DFT results

AsTeSe2 (space group No. 1)
functional: an optimally tuned hybrid with spin-orbit coupling
theoretical band-gap energy: 1.04 eV

YTaO4 (space group I41/amd)
functional: DD-r2SCANH with spin-orbit coupling
theoretical band-gap energy: 7.29 eV
measured: YTaO4 (phase not stated): optical gap = 5.1 eV (undoped, absorption and luminescence spectra)

monoclinic rubidium tantalate
functional: HSE06
theoretical band-gap energy: 5.17 eV

CuAu-ordered InAlAs2
functional: HSEsol
theoretical band-gap energy: 1.53 eV

LaCdAsO (space group No. 129)
functional: HSE06
theoretical band-gap energy: 1.85 eV

monazite-type bismuth orthophosphate
functional: DD-r2SCANH with spin-orbit coupling
theoretical band-gap energy: 5.60 eV
measured: band gap = 3.87 eV (powder, diffuse reflectance)

schafarzikite-type MgSb2O4
functional: HSE06
theoretical band-gap energy: 3.48 eV

Sr2PrSbO6 (space group Fm-3m)
functional: HSE06
remark: 4f levels left out
theoretical band-gap energy: 5.06 eV